| crystal | symmetry | system | experiment | functional | remark | result |
|---|---|---|---|---|---|---|
| NbO8ScZr2 | I-4 | - | - | SevenNet-0+D3(BJ) (machine-learned potential) | - | lowest zone-center optical phonon frequency (negative if imaginary) 91.91 cm⁻¹ |
| CCa2Ge2Os2 | C2/m | shear strain of +1.2% between the [010] and [001] directions | - | r2SCAN | - | lowest zone-center optical phonon frequency (negative if imaginary) 104.8 cm⁻¹ |
| IrPTi | F-43m | - | - | HSE06 | - | calculated lowest direct bandgap 2.175 eV |
| ordered Mg0.2Cd0.8Se | R3m | (0001)-plane biaxial strain: -2.4% | - | r2SCAN | - | lowest zone-center optical phonon frequency (negative if imaginary) 23.32 cm⁻¹ |
| ordered In0.5Ga0.5N | P2/m | - | In0.5Ga0.5N (alloy, wurtzite, P63mc): band gap = 1.75 eV (film, 295 K, optical absorption) | vdW-DF-cx | doubtful: the gap is so narrow that the bands may be crossed or inverted | calculated VBM–CBM gap 0.0 eV |
| Y2Mn2CoCuGe4 | C222 | - | - | MVS | doubtful | spin polarisation near the Fermi level -26.32 % |
| GaOSe2Y | P4/nmm | same cell size and shape as YInOSe2 | - | HSE06 | - | calculated lowest direct bandgap 1.456 eV |
| NiAs-type CrSe | - | - | - | HSE06 | not the ground state | heat of formation -0.8 eV atom⁻¹ |
| Cl6SnZr | R-3 | under uniaxial strain of +0.8% in the [0001] direction | - | LDA | - | total energy per atom referenced to zero strain 0.144 meV atom⁻¹; uniaxial normal stress (compression negative) 0.231 GPa |
| AgCoMg2 | P4/mmm | - | - | LAK | - | calculated VBM–CBM gap 0.0 eV |
| ferroelectric LiO3Ta | - | (0001)-plane biaxial strain: +4.5% | - | PBEsol | - | total energy per atom referenced to zero strain 26.61 meV atom⁻¹; direction-averaged in-plane stress σ_ip (positive for tension) 8.610 GPa |
| rock-salt GaN | Fm-3m | +4.5% biaxial strain in the (110) plane | - | AM05 | - | total energy per atom referenced to zero strain 56.46 meV atom⁻¹; direction-averaged in-plane stress σ_ip (positive for tension) 19.87 GPa |
| AgRh3 | Cmmm | - | - | r2SCAN | - | electron-phonon coupling constant λ 0.543; electron mean free path (EMFP) at 300 K 3.378 nm |
| F6TiZn | Fm-3m | - | - | r²SCAN+D3(BJ) | doubtful | directionally averaged hole effective mass (harmonic mean) 1.226 m0 |
| Au3Zr2 | P4/nmm | - | - | r²SCAN+SOC | - | density of states within about 0.2 eV of the Fermi energy 0.407 states/eV per atom |
| In2Ga3As3Sb2 | R3m | - | - | SOGGA | - | V/N 27 Å^3/atom |